Calculated properties

LiNiGe2O6 [C222]
functional: PBE+U
net spin moment: 0.00 μ_B/atom

SrGd2Ta2O9 [Cmc21]
functional: PBE+U
largest local spin magnetic moment μ_spin: 6.840 Bohr magnetons

cubic LaAlO3 [Pm-3m], +1.6% equibiaxial strain in (001)
functional: HSE06@PBE
calculated band gap: 4.87 eV
expt.: unstrained LaAlO3 (R-3c): band gap = 5.6 eV (single crystal, optical measurement)

In2Ga2Se3Te [P3m1]
functional: LDA
average volume per atom: 27.4 A^3/atom